TaNbCo4 [P-6m2], +2.4% biaxial strain in the (0001) plane
functional: PBEsol
cell volume per atom: 12.6 Å3/atom

monoclinic Pb3Se2Te [No. 12]
functional: LDA
cell volume per atom: 29.1 Å3/atom

cubic CdS [No. 216]
functional: TPSS
cell volume per atom: 26.1 Å3/atom
observed: volume 24.81 Å³/atom (diffraction)

rhombohedral Bi2Se3 [No. 166], at p = 6 GPa
functional: r2SCAN+rVV10
cell volume per atom: 26.0 Å3/atom
observed: Bi2Se3 (R-3m) at ambient pressure: volume 28.38 Å³/atom (diffraction)